Calculated properties

With PBEsol+D3, we obtain for a freestanding sheet of ZnGeBr₆ in R3 (1 layer) a formation enthalpy of -0.8 eV/atom.
With r²SCAN, we obtain for the carbon(101̄1) surface in R3̄ (7.1 Å film, hydrogen-capped) a z_max − z_min of the non-H nuclei in the slab of 6.255 angstrom and a d_min (non-H atoms only) of 1.455 angstrom.
Calculations on AuGaAl in I-4m2 (under +4.5% of biaxial strain in the (001) plane) with GGA-PBEsol yield a lattice parameter a of 4.450 angstrom and a unit cell dimension c of 5.689 angstrom.
Calculations on Cu substituting for Cd (next to 1 S and 3 Se) in Cd2SSe in P3m1 (1 in 18) with LDA (remark: doubtful) yield a net spin magnetisation per cell of 0.497 Bohr magnetons and a maximum local spin moment of 0.143 Bohr magnetons.
With GGA-PBE, we obtain for substitutional P on the O site (P(O)) (next to 3 Mg and 3 Zn) in Mg₃ZnO₄ in P2₁/m (1 in 16) a lattice parameter a of 5.266 angstrom, a b-axis length of 3.078 angstrom, a unit cell dimension c of 10.36 angstrom, an average bond length at the dopant site (6 nearest neighbors) of 2.359 angstrom and a ΔV/V (per-atom volumes) of 6.045 %.
With r²SCAN, we obtain for the hafnium titanate(100) surface in Pmma (7.8 Å film) an electron affinity of 4.3 eV.
Calculations on a neutral missing Si atom (V(Si)) (next to 1 Ge and 3 Si) in GeSi₃ in Pmn2₁ (32-atom cell, Si-rich) with LDA yield a formation energy E_f of 3.6 eV.
Calculations on substitutional Ni on the Li site (Ni(Li)) (site 3 of 3) in Li₇TaO₆ in R3 (14.3% Ni) with LDA yield a lattice parameter a of 5.487 angstrom, a unit cell dimension c of 14.45 angstrom, an average bond length at the dopant site (3 nearest neighbors) of 2.087 angstrom and a ΔV/V (per-atom volumes) of 2.339 %.
Calculations on the GeSi₂N₄(010) surface in P2₁/m (7.4 Å film) with PBE0@PBE yield an ionisation energy of 7.1 eV.
Calculations on a slab cut parallel to the (100) plane of niobium trialuminide (about 8 Å thick, with W for the outermost Al) with GGA-PBE yield a density of electronic states g(E) within roughly 0.2 eV on either side of the Fermi level of 0.770 states/eV per atom.
With r2SCAN+D3(BJ), we obtain for a freestanding sheet of CdI2-type magnesium bromide (1 layer) an electron affinity of 2.0 eV.
Calculations on a neutral missing Sb atom (V(Sb)) (6-fold site) in a sheet of antimony triselenide (30-atom cell) with r²SCAN yield a work function φ of 5.4 eV.
Calculations on the TiNbSi₄(110) surface in F222 (6.3 Å film) with GGA-PBE yield a work function φ of 4.2 eV.
Calculations on cubic BZO in Pm3̄m with PBE0@PBE yield a calculated maximum bandgap in the neighbourhood of the Fermi energy of 5.686 eV and a calculated HOMO-LUMO gap of 5.686 eV. When it is measured, the band gap is 5.0 eV (perovskite, powder, optical spectroscopy).
With vdW-DF2, we obtain for the Fe₃Ni₂(0001) surface in R3̄m (8.1 Å film) (remark: doubtful: it includes the strain energy of another functional's geometry) a surface energy of 2.0 J/m².
With r²SCAN, we obtain for the silver sulphide(010) surface in Cmcm (10.4 Å film) a surface energy of 0.3 J/m².
With LDA, we obtain for the Pb₂TeS(112̄0) surface in R3̄m (10.9 Å film) an ionisation energy of 4.7 eV.
With GGA-PBEsol, we obtain for the Li₂PdO₂(010) surface in Immm (7.6 Å film) a calculated E_g of 0.8 eV.
Calculations on the B19 MoPt(100) surface (11.3 Å film) with GGA-PBE yield a surface energy of 2.3 J/m².
Calculations on the (100) surface of Li3Ga2AlO6 in C2/m (12.9 Å film) with LDA yield an average nearest-neighbour interatomic distance of 1.919 angstrom, a z_max − z_min of the slab's atomic positions of 11.48 angstrom and a shortest interatomic distance of 1.746 angstrom.
Calculations on a sheet of MoTeSe with rSCAN (remark: doubtful: it includes the strain energy of another functional's geometry) yield a mixing energy relative to isostructural MoTe₂ and MoSe₂ sheets of -42.57 meV per atom.
Calculations on a neutral missing Si atom (V(Si)) (6-fold site) in Ge₃Si₃N₈ in Imm2 (28-atom cell) with PBE+D3 (remark: doubtful: the cell, or its vacuum, may be too small for this result) yield a calculated maximum bandgap in the neighbourhood of the Fermi energy of 1.746 eV and a calculated HOMO-LUMO gap of 1.746 eV.
Calculations on a neutral missing Ni atom (V(Ni)) in tetrataenite (NiFe) (32-atom cell) with GGA-PBEsol yield a density of electronic states g(E) within roughly 0.4 eV on either side of the Fermi level of 0.861 states/eV per atom, a spin polarization around the Fermi energy of -30.39 %, a net spin magnetisation per cell of 50.52 Bohr magnetons and a maximum local spin moment of 2.592 Bohr magnetons.
Calculations on Ga substituting for Zn (next to 3 Se and 1 Te) in Zn2HgSeTe2 in P3m1 (1 in 8) with mBJ (remark: doubtful: the moment doesn't fit the electron count, so bands are partly filled on this k-mesh) yield a calculated HOMO-LUMO gap of 0.000 eV.